Relaxed structures from a DFT study of Cd on Sr's site in SrBi2Ta2O9 (Cmc21)

They can include metastable forms and reference structures, such as a clean host or a free molecule. Learned potentials proposed many of the starting structures, and made any amorphous part.

A periodic cell (Bi16CdO72Sr7Ta16, charge +2), relaxed in r2SCAN with forces of up to 0.30 eV/Å left:
112
Lattice="0 0 -11.1166 0 11.1055 -5.5583 12.5713 -2.7764 0" pbc="T T T"
O 10.228 8.266 -15.35
O 1.633 8.379 -15.421
O 6.297 8.391 -15.115
O 8.621 4.606 -14.185
Ta 10.473 4.255 -14.089
O 3.915 7.315 -14.109
O 12.522 3.908 -14.033
Ta 2.074 6.962 -14.024
Sr 12.563 6.963 -14.03
Bi 5.023 4.01 -13.575
Bi 7.5 6.782 -13.593
Bi 5.017 9.562 -13.572
O 10.273 2.771 -12.676
O 2.021 5.483 -12.716
O 1.648 2.687 -12.562
O 10.843 5.536 -12.645
O 1.674 8.31 -12.647
O 10.449 8.303 -12.609
O 6.327 2.708 -12.38
O 6.246 5.496 -12.348
O 6.28 8.266 -12.347
Cd 0.054 1.318 -11.589
O 3.955 3.843 -11.409
O 3.911 9.438 -11.423
Ta 10.515 1.508 -11.347
O 8.603 6.549 -11.29
Ta 2.066 9.734 -11.258
O 12.512 1.597 -11.192
Ta 2.127 4.154 -11.228
Ta 10.456 6.875 -11.168
Sr 0.051 6.96 -11.21
O 12.528 7.16 -11.238
O 8.849 0.777 -10.924
Bi 5.114 1.539 -10.881
Bi 7.533 -1.209 -10.822
Bi 7.538 4.393 -10.777
Bi 5.031 7.127 -10.799
O 2.201 0.071 -9.909
O 10.862 5.519 -9.86
O 2.112 5.633 -9.941
O 10.437 8.337 -9.859
O 1.73 8.401 -9.861
O 10.519 2.711 -9.809
O 1.849 2.849 -9.783
O 11.748 -0.69 -9.614
O 6.268 0.093 -9.607
O 6.302 2.862 -9.584
O 6.246 5.661 -9.578
O 6.272 8.446 -9.585
O 12.504 -1.541 -8.612
O 8.508 -1.015 -8.506
Ta 2.264 1.44 -8.472
O 8.629 4.542 -8.549
O 0.015 6.73 -8.499
O 3.945 7.378 -8.506
Ta 10.282 -1.481 -8.358
O 4.072 1.673 -8.361
Sr 0.053 4.207 -8.422
Ta 10.472 4.167 -8.411
Ta 2.098 6.982 -8.44
Sr 0.004 9.726 -8.446
Bi 7.497 1.259 -8.06
Bi 5.042 4.025 -8.004
Bi 7.535 6.78 -8.002
Bi 5.001 9.509 -7.997
O 1.86 -0.004 -7.193
O 10.797 -0.004 -7.159
O 2.11 5.5 -7.161
O 1.721 2.721 -7.063
O 10.481 2.773 -7.064
O 10.897 5.555 -7.073
O 10.342 8.309 -7.115
O 1.662 8.311 -7.048
O 6.245 -0.051 -6.807
O 6.306 2.714 -6.801
O 6.26 5.474 -6.811
O 6.289 8.247 -6.796
O 3.966 3.801 -5.779
O 8.605 6.512 -5.806
O 3.948 9.336 -5.753
O 8.605 1.01 -5.734
Ta 10.443 1.36 -5.67
Ta 2.112 4.145 -5.684
O 0 4.348 -5.736
Sr 0.005 6.887 -5.689
Ta 10.426 6.975 -5.692
O 12.536 7.408 -5.706
Ta 2.119 9.734 -5.665
Sr 0.013 1.388 -5.634
Bi 7.504 -1.209 -5.262
Bi 5.035 1.582 -5.305
Bi 7.548 4.352 -5.237
Bi 5.019 7.114 -5.212
O 2.106 0.103 -4.403
O 2.07 5.613 -4.381
O 10.873 0.005 -4.3
O 1.733 2.825 -4.263
O 10.456 2.778 -4.311
O 10.923 5.577 -4.342
O 6.246 0.106 -4.046
O 6.321 2.828 -4.017
O 6.26 5.633 -4.027
O 8.606 -0.958 -3.015
O 12.557 -1.639 -2.917
Ta 10.429 -1.366 -2.9
Ta 2.149 1.398 -2.899
O 3.968 1.797 -2.926
Sr 0.036 4.161 -2.937
Bi 7.467 1.245 -2.613
O 2.169 -0.1 -1.639
O 10.903 -0.054 -1.445
O 6.296 -0.021 -1.234

A periodic cell (Bi16CdO72Sr7Ta16, charge +2), relaxed in HSE06 with forces of up to 0.28 eV/Å left:
112
Lattice="0 0 -11.1166 0 11.1055 -5.5583 12.5713 -2.7764 0" pbc="T T T"
O 1.61 8.418 -15.474
O 10.292 8.26 -15.367
O 6.324 8.411 -15.105
O 8.69 4.551 -14.198
O 3.906 7.354 -14.174
O 0.004 6.705 -14.062
Ta 10.509 4.143 -13.983
Ta 2.078 6.972 -14.036
Sr 0.019 9.736 -13.913
Bi 5.022 3.931 -13.463
Bi 7.543 6.711 -13.475
Bi 5.053 9.499 -13.503
O 2.124 5.484 -12.758
O 10.464 2.692 -12.73
O 1.644 2.685 -12.599
O 10.86 5.518 -12.641
O 1.705 8.277 -12.647
O 10.469 8.317 -12.64
O 6.307 2.634 -12.341
O 6.296 5.403 -12.332
O 6.278 8.177 -12.329
O 8.704 0.979 -11.38
O 3.91 3.768 -11.356
O 3.946 9.327 -11.37
O 0.015 4.47 -11.315
O 8.639 6.556 -11.324
O 0.009 9.94 -11.287
Ta 10.532 1.379 -11.209
Ta 2.094 4.195 -11.239
Ta 10.462 6.943 -11.215
Sr 0.015 6.97 -11.207
Ta 2.115 9.712 -11.236
Cd 0.082 1.664 -11.12
Bi 7.566 -1.224 -10.692
Bi 5.051 1.537 -10.713
Bi 7.517 4.322 -10.704
Bi 5.019 7.12 -10.74
O 1.815 0.036 -10.051
O 10.939 -0.022 -9.89
O 1.639 2.828 -9.872
O 10.497 2.79 -9.895
O 2.111 5.618 -9.927
O 10.879 5.563 -9.863
O 1.722 8.366 -9.866
O 10.474 8.326 -9.846
O 6.328 0.12 -9.569
O 6.251 2.89 -9.564
O 6.272 5.67 -9.576
O 6.277 8.438 -9.579
O 3.873 1.644 -8.674
O 8.656 -0.931 -8.564
O 8.65 4.536 -8.558
O 12.521 -1.638 -8.497
Ta 2.039 1.385 -8.485
O 0.008 6.751 -8.489
O 3.922 7.337 -8.548
Sr 0.018 9.72 -8.545
Ta 10.48 -1.381 -8.442
Sr 0.006 4.205 -8.428
Ta 10.486 4.224 -8.442
Ta 2.103 6.967 -8.438
Bi 7.466 6.724 -7.994
Bi 5.136 9.551 -8.02
Bi 7.54 1.188 -7.941
Bi 5.006 3.942 -7.905
O 2.072 -0.094 -7.222
O 2.093 5.508 -7.159
O 10.861 -0.02 -7.079
O 1.717 2.713 -7.112
O 10.489 2.746 -7.148
O 10.66 8.238 -7.058
O 10.864 5.554 -7.023
O 1.67 8.35 -7.031
O 6.345 -0.178 -6.787
O 6.222 2.601 -6.777
O 6.265 5.386 -6.808
O 6.264 8.181 -6.816
O 11.917 8.008 -6.324
O 8.648 1.014 -5.759
O 3.926 3.756 -5.781
O 0.01 4.357 -5.763
Sr 0.025 1.377 -5.696
Ta 10.476 1.416 -5.72
Ta 2.09 4.137 -5.666
O 8.513 6.57 -5.745
Sr 0.023 6.866 -5.685
Ta 2.284 9.695 -5.691
O 4.052 9.459 -5.592
Ta 10.294 6.84 -5.54
Bi 7.533 -1.2 -5.206
Bi 7.482 4.255 -5.151
Bi 4.993 1.547 -5.107
Bi 5.098 7.074 -5.139
O 2.152 0.059 -4.417
O 10.524 2.835 -4.388
O 2.073 5.618 -4.406
O 10.879 0.053 -4.295
O 1.717 2.821 -4.291
O 11.001 5.597 -4.319
O 6.304 0.058 -3.983
O 6.254 2.864 -4.003
O 6.295 5.634 -4.007
O 0.041 1.121 -3.091
Ta 10.565 -1.269 -2.965
O 3.913 1.766 -2.996
O 8.726 -1.068 -2.872
Ta 2.066 1.375 -2.87
Sr 0.052 4.198 -2.891
Bi 7.59 1.172 -2.326
O 2.128 -0.135 -1.638
O 11.027 -0.087 -1.49
O 6.353 -0.158 -1.228

A periodic cell (Bi16CdO72Sr7Ta16), relaxed in HSE06 with forces of up to 0.19 eV/Å left:
112
Lattice="0 0 -11.1166 0 11.1055 -5.5583 12.5713 -2.7764 0" pbc="T T T"
O 10.375 8.386 -15.513
O 1.64 8.383 -15.445
O 6.261 8.476 -15.113
O 8.669 4.563 -14.148
O 0.001 6.684 -14.096
O 3.905 7.34 -14.149
Ta 10.502 4.18 -14.03
Ta 2.073 6.957 -14.03
Sr 0 9.724 -14.002
Bi 5.016 3.971 -13.455
Bi 7.542 6.751 -13.464
Bi 5.032 9.53 -13.462
O 10.472 2.668 -12.776
O 2.101 5.444 -12.779
O 10.496 8.256 -12.757
O 1.576 2.634 -12.579
O 10.888 5.492 -12.647
O 1.686 8.268 -12.646
O 6.257 2.641 -12.329
O 6.315 5.411 -12.331
O 6.255 8.184 -12.338
O 8.691 0.973 -11.375
O 3.879 3.745 -11.377
O 8.654 6.556 -11.359
O 3.921 9.333 -11.358
O 0.001 4.478 -11.334
O 0.002 9.95 -11.314
Ta 10.521 1.38 -11.241
Ta 2.05 4.156 -11.239
Ta 10.486 6.938 -11.239
Sr 0.002 6.966 -11.217
Ta 2.087 9.715 -11.239
Cd 12.57 -1.36 -11.145
Bi 7.546 -1.188 -10.681
Bi 5.021 1.593 -10.679
Bi 7.539 4.368 -10.682
Bi 5.031 7.152 -10.678
O 2.205 0.057 -9.957
O 2.103 5.593 -9.951
O 10.461 8.401 -9.982
O 10.95 0.019 -9.884
O 1.621 2.797 -9.884
O 10.472 2.815 -9.95
O 10.882 5.593 -9.868
O 1.694 8.37 -9.868
O 6.317 0.155 -9.556
O 6.248 2.939 -9.56
O 6.319 5.712 -9.56
O 6.262 8.484 -9.554
O 8.669 -0.955 -8.568
O 0.003 1.103 -8.593
O 3.904 1.823 -8.575
O 0.002 6.69 -8.562
Ta 10.495 -1.374 -8.474
Ta 2.074 1.402 -8.474
O 8.667 4.559 -8.548
O 3.908 7.339 -8.547
Sr 0.001 4.177 -8.438
Ta 10.499 4.186 -8.445
Ta 2.075 6.963 -8.443
Sr 0.002 9.722 -8.443
Bi 7.542 1.204 -7.9
Bi 5.016 3.978 -7.899
Bi 7.548 6.753 -7.902
Bi 5.031 9.533 -7.899
O 2.084 -0.075 -7.201
O 10.495 2.708 -7.183
O 2.082 5.482 -7.185
O 10.396 8.194 -7.248
O 10.907 -0.055 -7.087
O 1.667 2.719 -7.086
O 10.947 5.507 -7.069
O 1.628 8.281 -7.068
O 6.321 -0.144 -6.776
O 6.239 2.63 -6.777
O 6.316 5.412 -6.779
O 6.266 8.192 -6.777
O 8.659 0.996 -5.795
O 3.912 3.769 -5.794
O 0.001 4.398 -5.758
O 8.662 6.532 -5.789
O 3.915 9.312 -5.795
O 0.004 10.221 -5.751
Sr 0 1.372 -5.657
Ta 10.497 1.363 -5.676
Ta 2.075 4.14 -5.674
Sr 0.001 6.898 -5.663
Ta 10.48 6.955 -5.685
Ta 2.095 9.733 -5.684
Bi 7.554 -1.174 -5.113
Bi 5.016 1.593 -5.113
Bi 7.54 4.355 -5.128
Bi 5.035 7.134 -5.129
O 2.111 0.073 -4.426
O 10.486 2.845 -4.418
O 2.088 5.623 -4.42
O 10.895 0.052 -4.29
O 1.679 2.829 -4.288
O 10.936 5.605 -4.328
O 6.314 0.154 -3.994
O 6.249 2.928 -3.996
O 6.317 5.699 -4
O 8.685 -0.955 -2.998
O 0 1.092 -3.049
O 3.888 1.814 -2.994
Ta 10.511 -1.39 -2.88
Ta 2.061 1.385 -2.879
Sr 0 4.166 -2.88
Bi 7.552 1.203 -2.342
O 2.175 -0.139 -1.693
O 10.995 -0.139 -1.461
O 6.322 -0.138 -1.218

A periodic cell (Bi16CdO72Sr7Ta16, charge +1, net moment 1 μB), relaxed in HSE06:
112
Lattice="0 0 -11.1166 0 11.1055 -5.5583 12.5713 -2.7764 0" pbc="T T T"
O 10.383 8.367 -15.492
O 1.636 8.375 -15.445
O 6.259 8.48 -15.107
O 8.67 4.577 -14.146
O 0 6.694 -14.078
O 3.907 7.345 -14.144
Ta 10.499 4.176 -14.031
Ta 2.073 6.952 -14.032
Sr 0.002 9.729 -14.006
Bi 5.059 4.012 -13.471
Bi 7.54 6.779 -13.469
Bi 5.01 9.532 -13.496
O 10.47 2.664 -12.78
O 2.098 5.437 -12.785
O 10.484 8.284 -12.727
O 10.865 5.5 -12.636
O 1.707 8.273 -12.638
O 6.288 2.676 -12.332
O 6.317 5.445 -12.328
O 6.252 8.228 -12.334
O 8.703 0.947 -11.406
O 3.867 3.732 -11.415
O -0.001 4.455 -11.359
O 0.004 9.936 -11.357
O 8.661 6.62 -11.319
O 3.911 9.373 -11.33
Ta 10.524 1.382 -11.244
Ta 2.043 4.16 -11.244
Ta 10.504 6.934 -11.239
Sr 0 6.955 -11.226
Ta 2.071 9.71 -11.24
Cd 0.001 1.407 -11.095
Bi 7.534 -1.175 -10.705
Bi 5.026 1.611 -10.701
Bi 7.546 4.387 -10.68
Bi 5.018 7.153 -10.674
O 10.459 2.795 -9.954
O 2.109 5.573 -9.958
O 2.195 0.038 -9.937
O 10.955 0.003 -9.902
O 1.619 2.78 -9.902
O 10.886 5.587 -9.866
O 1.688 8.364 -9.865
O 10.609 8.403 -9.927
O 6.309 0.16 -9.567
O 6.261 2.951 -9.575
O 6.31 5.719 -9.555
O 6.241 8.492 -9.567
O 8.664 -0.947 -8.576
O 0.004 1.111 -8.567
O 3.909 1.831 -8.586
O 0 6.684 -8.581
O 3.902 7.319 -8.556
Ta 10.487 -1.375 -8.474
Ta 2.088 1.401 -8.474
O 8.671 4.553 -8.548
Sr 0.001 4.173 -8.433
Ta 10.504 4.181 -8.439
Ta 2.066 6.957 -8.438
Sr 0.002 9.698 -8.422
Bi 7.553 1.211 -7.944
Bi 5.031 4.006 -7.918
Bi 7.545 6.765 -7.901
Bi 5.03 9.542 -7.903
O 2.097 -0.049 -7.172
O 10.517 2.705 -7.174
O 2.055 5.479 -7.176
O 10.36 8.189 -7.241
O 10.899 -0.045 -7.095
O 1.679 2.729 -7.093
O 10.948 5.499 -7.069
O 1.627 8.273 -7.069
O 6.298 -0.115 -6.798
O 6.258 2.64 -6.802
O 6.319 5.425 -6.776
O 6.267 8.206 -6.776
O 8.647 1.009 -5.823
O 3.927 3.799 -5.811
O 8.66 6.53 -5.782
O 3.917 9.296 -5.782
O 0.002 10.219 -5.773
Sr 0.002 1.388 -5.715
Ta 10.479 1.357 -5.673
Ta 2.09 4.135 -5.672
O 0.001 4.344 -5.704
Sr 0 6.872 -5.655
Ta 10.48 6.955 -5.68
Ta 2.101 9.729 -5.68
Bi 7.48 -1.194 -5.195
Bi 5.08 1.605 -5.195
Bi 7.563 4.378 -5.129
Bi 5.038 7.136 -5.134
O 1.981 0.075 -4.372
O 10.478 2.837 -4.412
O 2.09 5.616 -4.414
O 10.83 0.017 -4.279
O 1.745 2.794 -4.277
O 10.938 5.597 -4.33
O 6.307 0.158 -4.036
O 6.273 2.929 -4.014
O 6.329 5.71 -3.99
Ta 10.363 -1.391 -2.875
O 8.575 -1.022 -2.95
O 0.002 1.139 -2.941
Ta 2.212 1.385 -2.873
O 3.997 1.771 -2.932
Sr -0.001 4.163 -2.905
Bi 7.518 1.23 -2.362
O 2.219 -0.144 -1.685
O 11.007 -0.181 -1.502
O 1.557 2.589 -1.5
O 6.292 -0.11 -1.225

A periodic cell (Bi16CdO72Sr7Ta16, charge +2), relaxed in DD-RSH-CAM with forces of up to 0.17 eV/Å left:
112
Lattice="0 0 -11.1166 0 11.1055 -5.5583 12.5713 -2.7764 0" pbc="T T T"
O 1.603 8.407 -15.493
O 10.342 8.248 -15.365
O 6.288 8.453 -15.103
O 8.716 4.539 -14.209
O 3.88 7.349 -14.195
O 0.006 6.717 -14.077
Ta 10.53 4.141 -13.989
Ta 2.059 6.971 -14.04
Sr 0.019 9.739 -13.929
Bi 5.024 3.923 -13.404
Bi 7.546 6.703 -13.41
Bi 5.046 9.488 -13.442
O 10.5 2.719 -12.714
O 2.09 5.505 -12.746
O 10.873 5.527 -12.664
O 1.696 8.289 -12.671
O 1.635 2.698 -12.624
O 10.5 8.331 -12.643
O 6.271 2.588 -12.336
O 6.339 5.351 -12.329
O 6.233 8.126 -12.331
O 8.729 0.991 -11.392
O 3.882 3.773 -11.372
O 8.67 6.562 -11.353
O 3.917 9.325 -11.386
O 0.016 4.452 -11.328
O 0.008 9.927 -11.301
Ta 10.55 1.378 -11.215
Ta 2.076 4.193 -11.243
Ta 10.485 6.945 -11.228
Sr 0.013 6.964 -11.225
Ta 2.095 9.71 -11.241
Cd 0.079 1.66 -11.148
Bi 5.012 7.124 -10.675
Bi 7.569 -1.216 -10.628
Bi 5.049 1.544 -10.647
Bi 7.515 4.324 -10.646
O 1.797 0.018 -10.042
O 10.952 -0.032 -9.917
O 1.626 2.812 -9.898
O 10.53 2.774 -9.889
O 2.073 5.598 -9.918
O 10.886 5.561 -9.88
O 10.512 8.322 -9.86
O 1.705 8.357 -9.888
O 6.362 0.161 -9.565
O 6.219 2.928 -9.561
O 6.318 5.714 -9.573
O 6.241 8.481 -9.584
O 3.846 1.639 -8.685
O 8.688 -0.939 -8.593
O 8.679 4.529 -8.575
O 3.889 7.333 -8.577
Sr 0.015 9.729 -8.556
O 12.526 -1.629 -8.505
Ta 10.507 -1.383 -8.451
Ta 2.021 1.383 -8.493
Ta 10.508 4.226 -8.451
O 0.006 6.761 -8.502
Sr 0.01 4.205 -8.445
Ta 2.078 6.967 -8.447
Bi 5.148 9.542 -7.973
Bi 7.54 1.178 -7.88
Bi 7.468 6.71 -7.932
Bi 5.005 3.934 -7.843
O 2.036 -0.071 -7.207
O 10.872 -0.008 -7.107
O 1.712 2.727 -7.137
O 10.524 2.766 -7.139
O 2.058 5.533 -7.149
O 10.647 8.248 -7.07
O 1.659 8.364 -7.05
O 10.875 5.561 -7.044
O 6.384 -0.225 -6.786
O 6.183 2.552 -6.779
O 6.306 5.339 -6.805
O 6.228 8.135 -6.825
O 11.887 8.016 -6.36
O 8.679 1.015 -5.78
O 3.899 3.767 -5.796
O 0.01 4.35 -5.779
Sr 0.032 1.376 -5.711
Ta 10.497 1.419 -5.732
Ta 2.071 4.138 -5.673
O 8.536 6.574 -5.747
Sr 0.025 6.862 -5.696
Ta 2.272 9.696 -5.696
Ta 10.311 6.842 -5.551
O 4.03 9.455 -5.625
Bi 7.545 -1.185 -5.144
Bi 7.493 4.27 -5.081
Bi 5.101 7.088 -5.083
Bi 4.993 1.557 -5.044
O 2.118 0.039 -4.406
O 10.558 2.808 -4.375
O 2.039 5.596 -4.393
O 10.899 0.039 -4.325
O 1.708 2.81 -4.317
O 11.002 5.583 -4.342
O 6.331 0.1 -3.982
O 6.22 2.902 -3.995
O 6.324 5.665 -3.998
O 0.039 1.13 -3.096
Ta 10.579 -1.262 -2.984
O 3.881 1.763 -3.013
O 8.749 -1.055 -2.927
Ta 2.042 1.375 -2.876
Sr 0.051 4.202 -2.905
Bi 7.595 1.17 -2.271
O 2.091 -0.111 -1.625
O 11.021 -0.071 -1.522
O 6.397 -0.197 -1.231

A periodic cell (Bi16CdO72Sr7Ta16), relaxed in DD-RSH-CAM with forces of up to 0.21 eV/Å left:
112
Lattice="0 0 -11.1166 0 11.1055 -5.5583 12.5713 -2.7764 0" pbc="T T T"
O 1.631 8.372 -15.465
O 10.41 8.364 -15.499
O 6.224 8.522 -15.119
O 8.696 4.559 -14.168
O 3.878 7.336 -14.169
O 0.001 6.7 -14.106
Ta 10.521 4.177 -14.037
Ta 2.053 6.955 -14.036
Sr 0 9.733 -14.015
Bi 5.015 3.957 -13.403
Bi 7.543 6.738 -13.409
Bi 5.03 9.518 -13.408
O 10.502 2.693 -12.76
O 2.072 5.469 -12.762
O 10.897 5.504 -12.669
O 1.676 8.28 -12.67
O 10.526 8.279 -12.742
O 1.571 2.651 -12.606
O 6.221 2.594 -12.335
O 6.353 5.363 -12.335
O 6.216 8.136 -12.342
O 8.717 0.976 -11.394
O 3.854 3.747 -11.395
O 8.681 6.559 -11.378
O 3.894 9.336 -11.378
O 0.001 4.461 -11.344
O 0.002 9.932 -11.323
Cd 12.57 -1.362 -11.16
Ta 10.539 1.38 -11.246
Ta 2.032 4.156 -11.243
Ta 10.506 6.938 -11.245
Sr 0.002 6.955 -11.232
Ta 2.066 9.715 -11.245
Bi 7.547 -1.177 -10.627
Bi 5.019 1.603 -10.627
Bi 7.541 4.38 -10.627
Bi 5.028 7.164 -10.623
O 10.491 8.375 -9.97
O 2.169 0.035 -9.943
O 10.961 0.004 -9.907
O 1.61 2.782 -9.907
O 10.501 2.792 -9.938
O 2.073 5.569 -9.94
O 10.892 5.58 -9.89
O 1.684 8.357 -9.89
O 6.353 0.201 -9.562
O 6.211 2.985 -9.567
O 6.356 5.759 -9.565
O 6.225 8.531 -9.561
O 8.696 -0.96 -8.589
O 0.003 1.115 -8.603
O 3.877 1.819 -8.596
O 8.694 4.555 -8.57
O 0.002 6.705 -8.573
O 3.881 7.334 -8.568
Ta 10.515 -1.377 -8.478
Ta 2.055 1.399 -8.478
Sr 0.001 4.187 -8.452
Ta 10.518 4.183 -8.453
Ta 2.055 6.96 -8.451
Sr 0.002 9.732 -8.456
Bi 7.545 1.19 -7.847
Bi 5.015 3.965 -7.847
Bi 7.551 6.74 -7.848
Bi 5.029 9.521 -7.846
O 2.053 -0.052 -7.186
O 10.525 2.733 -7.17
O 2.051 5.506 -7.172
O 10.428 8.222 -7.23
O 10.917 -0.042 -7.11
O 1.657 2.732 -7.109
O 10.953 5.519 -7.092
O 1.622 8.293 -7.092
O 6.359 -0.192 -6.782
O 6.203 2.583 -6.783
O 6.352 5.366 -6.785
O 6.229 8.147 -6.783
O 8.686 1 -5.816
O 3.885 3.772 -5.814
O 0.001 4.383 -5.769
O 8.691 6.538 -5.808
O 3.886 9.318 -5.814
O 0.004 10.205 -5.758
Sr 0 1.362 -5.669
Ta 10.517 1.366 -5.683
Ta 2.055 4.142 -5.681
Sr 0.001 6.89 -5.677
Ta 10.503 6.957 -5.69
Ta 2.072 9.734 -5.689
Bi 7.558 -1.161 -5.059
Bi 5.014 1.607 -5.06
Bi 7.543 4.369 -5.077
Bi 5.032 7.147 -5.077
O 2.082 0.047 -4.413
O 10.516 2.822 -4.405
O 2.058 5.6 -4.406
O 10.904 0.041 -4.315
O 1.669 2.818 -4.312
O 10.945 5.594 -4.348
O 6.35 0.201 -4.001
O 6.214 2.975 -4.003
O 6.354 5.745 -4.007
O 0 1.107 -3.056
O 8.709 -0.959 -3.019
O 3.864 1.811 -3.017
Ta 10.528 -1.392 -2.89
Ta 2.044 1.384 -2.888
Sr 0 4.177 -2.896
Bi 7.554 1.19 -2.291
O 2.144 -0.111 -1.675
O 11 -0.123 -1.488
O 6.359 -0.185 -1.223

A periodic cell (Bi16CdO72Sr7Ta16, charge +1, net moment 1 μB), relaxed in DD-RSH-CAM:
112
Lattice="0 0 -11.1166 0 11.1055 -5.5583 12.5713 -2.7764 0" pbc="T T T"
O 10.422 8.347 -15.481
O 1.628 8.364 -15.465
O 6.219 8.529 -15.112
O 8.697 4.571 -14.163
O 3.88 7.34 -14.163
O 0 6.706 -14.089
Ta 10.518 4.177 -14.035
Ta 2.054 6.954 -14.037
Sr 0.002 9.731 -14.019
Bi 5.059 3.997 -13.417
Bi 7.543 6.767 -13.412
Bi 5.005 9.519 -13.439
O 10.502 2.69 -12.764
O 2.067 5.464 -12.768
O 10.876 5.513 -12.658
O 1.697 8.287 -12.66
O 10.517 8.306 -12.715
O 6.251 2.63 -12.334
O 6.355 5.399 -12.331
O 6.216 8.181 -12.338
O 8.726 0.951 -11.425
O 3.844 3.735 -11.433
O 0 4.438 -11.37
O 3.882 9.374 -11.352
O 0.004 9.924 -11.367
Ta 10.54 1.379 -11.251
Ta 2.027 4.156 -11.251
O 8.689 6.621 -11.342
Sr 0 6.949 -11.241
Ta 10.524 6.934 -11.244
Ta 2.052 9.71 -11.244
Cd 0.001 1.411 -11.109
Bi 7.535 -1.163 -10.649
Bi 5.024 1.623 -10.645
Bi 7.549 4.399 -10.625
Bi 5.014 7.162 -10.62
O 2.156 0.018 -9.925
O 10.964 -0.012 -9.925
O 1.61 2.766 -9.926
O 10.493 2.771 -9.944
O 2.076 5.549 -9.948
O 10.893 5.577 -9.886
O 1.679 8.354 -9.885
O 10.634 8.384 -9.917
O 6.349 0.208 -9.572
O 6.223 2.996 -9.577
O 6.347 5.765 -9.558
O 6.197 8.542 -9.574
O 8.691 -0.952 -8.599
O 0.003 1.12 -8.577
O 3.882 1.826 -8.607
O 8.696 4.545 -8.569
O 0 6.697 -8.593
O 3.876 7.309 -8.577
Ta 10.507 -1.377 -8.48
Ta 2.069 1.399 -8.479
Sr 0.001 4.177 -8.449
Ta 10.521 4.179 -8.446
Ta 2.048 6.955 -8.446
Sr 0.002 9.696 -8.435
Bi 7.557 1.196 -7.889
Bi 5.029 3.995 -7.864
Bi 7.547 6.755 -7.846
Bi 5.025 9.53 -7.846
O 2.063 -0.026 -7.159
O 10.55 2.726 -7.162
O 2.021 5.5 -7.164
O 10.389 8.216 -7.227
O 10.908 -0.033 -7.119
O 1.67 2.742 -7.116
O 10.952 5.509 -7.091
O 1.623 8.283 -7.091
O 6.335 -0.164 -6.802
O 6.222 2.595 -6.807
O 6.354 5.382 -6.781
O 6.231 8.163 -6.781
O 8.676 1.012 -5.842
O 3.898 3.804 -5.83
O 8.688 6.538 -5.802
O 3.888 9.303 -5.801
O 0.002 10.204 -5.783
Sr 0.002 1.383 -5.735
Ta 10.501 1.356 -5.679
Ta 2.069 4.135 -5.678
O 0.001 4.332 -5.716
Sr 0 6.871 -5.669
Ta 10.501 6.956 -5.686
Ta 2.079 9.73 -5.685
Bi 7.478 -1.181 -5.144
Bi 5.081 1.624 -5.143
Bi 7.569 4.397 -5.074
Bi 5.035 7.152 -5.079
O 1.954 0.056 -4.36
O 10.512 2.814 -4.398
O 2.056 5.592 -4.399
O 10.945 5.588 -4.35
O 10.84 0.002 -4.303
O 1.735 2.779 -4.302
O 6.346 0.208 -4.046
O 6.241 2.978 -4.02
O 6.366 5.759 -3.993
O 8.593 -1.028 -2.977
O 0.002 1.143 -2.951
O 3.98 1.767 -2.957
Ta 10.372 -1.393 -2.887
Ta 2.203 1.384 -2.884
Sr -0.001 4.168 -2.918
Bi 7.522 1.216 -2.306
O 2.19 -0.117 -1.67
O 11.009 -0.168 -1.535
O 1.556 2.604 -1.532
O 6.327 -0.155 -1.228
